Simulation summary

Task: estimate the PBE result for PdHgCd$_{2}$ in I4/mmm.
Answer: heat of formation -0.2 eV atom⁻¹

Q: What does PBE give for Ti$_{6}$Ru$_{5}$Cu$_{3}$ in P4/mmm?
A: The heat of formation is -0.5 eV atom⁻¹.

Q: What does r²SCAN, from the Fermi surface give for C54 titanium disilicide?
A: The mean plasma energy ħω_p is 5.32 eV.
When it is measured, the plasma energy is 4.2 eV (Drude fit to optical constants).

Task: estimate the r²SCAN result for Li$_{2}$ZnGa$_{3}$ in R$\bar{3}$m.
Answer: crystal density 4.74 g cm⁻³, E$_{hull}$ (compound itself excluded from the hull) 89 meV/atom, cohesion energy 2.38 eV atom⁻¹ and electronic DOS g(E$_{F}$) 0.27 per eV per atom

Task: estimate the r²SCAN result for GeSi$_{2}$O$_{6}$ in P3$_{1}$.
Answer: crystal density 3.20 g cm⁻³, E$_{hull}$ (compound itself excluded from the hull) 28 meV/atom and cohesion energy 5.95 eV atom⁻¹

Q: What does PBEsol with the coupling to phonons give for CuBe$_{3}$ in P6$_{3}$/mmc?
A: The Sommerfeld coefficient is 2.94 mJ/(mol K²).

Q: What does r²SCAN+rVV10 give for KBaI$_{3}$ in R3c?
A: The magnetic moment per atom is 0.0 μB per atom.

Task: estimate the HSE06 result for PbSeF$_{6}$ in R$\bar{3}$.
Answer: theoretical band gap E$_{g}$ 4.7 eV

Q: What does r²SCAN+rVV10 give for TiB$_{2}$O$_{5}$ in Pnna?
A: The crystal density is 2.09 g cm⁻³ and the cohesion energy is 6.73 eV atom⁻¹.

Task: estimate the r²SCAN result for Y$_{2}$MgZnPb$_{2}$ in Immm (spin-unpolarized).
Answer: cell volume per atom 25 Å³/atom

Q: What does r²SCAN give for Rb$_{2}$CaSn$_{3}$O$_{8}$ in R$\bar{3}$m?
A: The theoretical E$_{g}$ (direct) is 3.21 eV.

Q: What does a learned potential, at 300 K with vibrations, on a structure that the potential relaxed and DFT didn't give for tetragonal chalcocite (cuprous sulfide)?
A: The finite-temperature volume V at 300 K (MLIP, vibrations included) is 14.99 Å³/atom.
In the lab, Cu2S (P43212) shows a volume of 15.02 Å³/atom (diffraction).